DFT results

Crystal & Symmetry & System & Theory & Remark & Result & measured \\
\hline
Cd$_2$Mn$_2$SSe$_3$ & P1 & -1.2% [001] uniaxial strain & CAM-B3LYP & - & highest spin moment of any atom 4.477 μB & - \\
MnAlSn & P4/nmm & ↑↑↓↓ & PBEsol & - & highest spin moment of any atom 2.149 μB; energy relative to the ferromagnetically initialized state 58.95 meV per Mn atom; near-Fermi-level density of states (DOS, window half-width ≈ 0.4 eV) 0.608 states/eV per atom & - \\
Sr$_2$FeO$_4$ & I4/mmm & up-down-up-down spin configuration & HSE06 & - & highest spin moment of any atom 3.452 μB & Sr2FeO4 (I4/mmm): ordered moment 3.5 μB (for Fe, the largest in a cycloid that falls to 1.9 μB, at 1.8 K, by neutron diffraction, on a powder) \\
KTi2F7 & Cmmm & - & HSE12s & - & highest spin moment of any atom 0.811 μB & - \\
TiVMo$_2$O$_6$ & R3 & - & HSE06 & doubtful & highest spin moment of any atom 2.029 μB & - \\
Sr2HfNiO6 & P4/mmm & -2.25% biaxial strain in the (110) plane & HSE06 & - & highest spin moment of any atom 0.920 μB & - \\
NaPuCO5 & P63/mmc & +1.2% biaxial strain in the (11-20) plane & r²SCAN & - & highest spin moment of any atom 2.417 μB; strain energy E$_s$ 1.029 meV atom⁻¹; average in-plane stress (tensile positive) 1.043 GPa & - \\
FrKMnF$_5$ & Pmmm & - & r²SCAN+rVV10 & - & highest spin moment of any atom 3.402 μB & - \\
Cs$_2$FeBrF$_6$ & I4/mmm & - & PBEsol+SOC & - & highest spin moment of any atom 4.068 μB; magnitude of the largest atomic orbital magnetic moment 0.014 μB & - \\
Ca3NiMnO6 & R-3c & -3.6% biaxial strain in the (11-20) plane, other dimensions held & PBEsol+U & not the ground state & highest spin moment of any atom 2.971 μB & unstrained Ca3NiMnO6 (R-3c): ordered moment 2.2 μB (for Mn, neutron powder diffraction) \\
Nd$_2$CN$_2$O$_2$ & P$\bar{3}$m1 & - & HSE06 & - & highest spin moment of any atom 2.823 μB & - \\
Co$_2$P$_2$O$_7$ & P2$_1$/c & - & MGGAC & - & highest spin moment of any atom 2.788 μB & - \\